Simulation summary

compound; symmetry; case; experiment; functional; remark; result
Zr2PtAl3; R-3m; -; -; DFT (r2SCAN); -; sizes of spin moments (with spin-orbit coupling, Zr) 0.32 μB
ZnBr2; I41/acd; O_Br, site 16d at 0 0.25 0.0; -; r²SCAN+rVV10 with HSE06 band edges; -; "transition level above valence band (+1/0) 0.47 eV; transition level below conduction band (+1/0) 4.04 eV"
LaOBr; P4/nmm; on the r2SCAN structure; band gap = 5.35 eV (powder, diffuse reflectance); G0W0 from HSE06; -; computed band gap 6.6 eV
Sc2PtB6; Pbam; -; -; DFT (r2SCAN); -; "field gradient Vzz (Pt) -4.07 ×10²¹ V/m²; field gradient's asymmetry (Pt) 0.17"
TaVO5; P21/c; Ta_i, in the growth that favours it most; -; r²SCAN with HSE06 band edges; further charges may be stable; formation energy with Fermi level in mid gap -2.05 eV
SnS2/BiTeBr vdW heterojunction; -; -; -; r²SCAN+rVV10; -; interface dipole 0.012 eV
monolayer SnSe2 on Sb(01-12); -; -; -; r²SCAN+rVV10; -; "spacing 3.264 Å; change of vacuum level on adding the sheet 0.965 eV"
Mg3TeO6; R-3; C on O's site, site 18f at 0.03 0.2 0.4; -; r²SCAN with HSE06 band edges; further charges may be stable; transition level below conduction band (+1/0) 1.51 eV
Sr4Te2SeS; P2/m; -; -; r²SCAN+rVV10 and r²SCAN; -; hole polaron mass 0.97 m_e
Ba3(AsO4)2; R-3m; -; -; DFT (r2SCAN); -; "mean linear thermal expansion at 300 K 15.2 ppm/K; fully quasi harmonic thermal expansion at 300 K 16.9 ppm/K; mean Gruneisen parameter at 300 K 1.66; thermal pressure at 300 K 3.4 MPa/K; zero point swelling 0.65 % of volume"
wolframite-type InVO4; P2/c; H_i; -; DD-RSH-CAM; -; "transition level above valence band (+1/0) 1.92 eV; transition level below conduction band (+1/0) 1.95 eV"
Au(001) on TiSi2(111) (C49 structure); -; -; -; r²SCAN+rVV10; -; contact angle 42 degrees
La3Mg3IrPt2; P-62m; -; -; DFT (r2SCAN); -; "field gradient Vzz (Ir) 3.27 ×10²¹ V/m²; field gradient's asymmetry (Ir) 0.00; quadrupole coupling size (Ir) 64.6 MHz; highest NQR line (Ir) 32.3 MHz"
a-Sc0.9La0.1O1.5 on a GaN substrate; -; -; -; DFT (r2SCAN); a learned potential made the glass; "insulator density 3.972 g/cm³; insulator's optical permittivity 4.206"
Ba2CaPd3O6; Fmmm; n-type conduction; -; HSE06 + spin-orbit coupling; -; "Seebeck coefficient at 600 K (doping 1e+18 per cm³) -786 μV/K; Seebeck coefficient at 600 K (doping 1e+19 per cm³) -588 μV/K; Seebeck coefficient at 600 K (doping 1e+20 per cm³) -389 μV/K; Seebeck coefficient at 600 K (doping 1e+21 per cm³) -189 μV/K"
BaLaAuSe2S; Cmcm; -; -; HSE06 + spin-orbit coupling; -; undoped Seebeck coefficient with scattering by density of states (900 K) -337 μV/K